Simulation summary

LDA predicts that bismuth monotelluride (F-43m, no. 216) has an enthalpy of formation of 0.29 eV atom⁻¹. Experimentally, BiTe (P-3m1) has a formation enthalpy of -34 kJ/mol (298 K, EMF of concentration cells).

PET-MAD-S 1.6 (machine-learned potential) predicts that Al3Se2S (C2/m, no. 12) (C2/m ordering) has an enthalpy of formation of -0.55 eV atom⁻¹.

r2SCAN gives Fe9Hf2Sc (R-3m, no. 166) (remark: doubtful: it includes the strain energy of another functional's geometry) an enthalpy of formation of -0.10 eV atom⁻¹.

PBEsol gives MoPt5 (P4/mmm) an enthalpy of formation of -0.17 eV atom⁻¹.

MACE-MPA-0 (machine-learned potential) predicts that Sr2GeO2Te2 (C2/m, no. 12) has an enthalpy of formation of -1.70 eV atom⁻¹.

PBEsol gives La2PbSnO6 (R3) an enthalpy of formation of -2.47 eV atom⁻¹.

r2SCAN predicts that Ga3AlN2As2 (R3m, no. 160) has an enthalpy of formation of -0.27 eV atom⁻¹.

PBEsol predicts that ordered Al0.25Ga0.75P (P3m1, no. 156) has an enthalpy of formation of -0.44 eV atom⁻¹.

PBEsol gives L12 Pd3Sc an enthalpy of formation of -0.85 eV atom⁻¹.

PET-OMat-S (machine-learned potential) gives Ge3SSe2Te3 (P3m1, no. 156) (remark: doubtful: it includes the strain energy of another functional's geometry) an enthalpy of formation of 0.00 eV atom⁻¹.

PBEsol gives ScLaOTe2 (P4/nmm, no. 129) an enthalpy of formation of -2.09 eV atom⁻¹.

rev-vdW-DF2 gives AlTlRh4Sc2 (P4/mmm, no. 123) an enthalpy of formation of -0.84 eV atom⁻¹.

RPA@PBEsol gives PdAuMn (I4mm, no. 107) (remark: not the ground state; doubtful: it includes the strain energy of another functional's geometry) an enthalpy of formation of -0.30 eV atom⁻¹.

r2SCAN+SOC predicts that TiLi2N2 (P-3m1, no. 164) has an enthalpy of formation of -1.23 eV atom⁻¹.

RPA@r2SCAN predicts that ZnCa (Pm-3m, no. 221) has an enthalpy of formation of -0.18 eV atom⁻¹.

RPA@r2SCAN gives Au2PSe (R-3m, no. 166) (remark: doubtful: it includes the strain energy of another functional's geometry) an enthalpy of formation of 0.24 eV atom⁻¹.

optB88-vdW predicts that Mg2GeSe4 (Fd-3m, no. 227) (remark: doubtful: it includes the strain energy of another functional's geometry) has an enthalpy of formation of -0.79 eV atom⁻¹.

vdW-DF gives chalcopyrite copper indium sulfide an enthalpy of formation of -0.61 eV atom⁻¹. As measured, it has a formation enthalpy of -222 kJ/mol (give or take 0.034, from 902 to 1,110 K, by Knudsen-cell mass spectrometry).

r2SCAN gives Ti2Ru2Co2ZnAl (P-4m2) an enthalpy of formation of -0.53 eV atom⁻¹.

PBEsol gives Hf3ZrO8 (P-4m2) an enthalpy of formation of -3.62 eV atom⁻¹.

PBEsol gives Cu3Lu3SeS5 (P31m, no. 157) an enthalpy of formation of -1.36 eV atom⁻¹.

PBEsol gives GaNbHfC (Pm, no. 6) an enthalpy of formation of -0.71 eV atom⁻¹.

LDA gives SrScAgTe3 (P21/m) (remark: doubtful: it includes the strain energy of another functional's geometry) an enthalpy of formation of -1.11 eV atom⁻¹.

PET-OMat-S (machine-learned potential) gives Co3PtCu3 (Imm2) an enthalpy of formation of 0.08 eV atom⁻¹.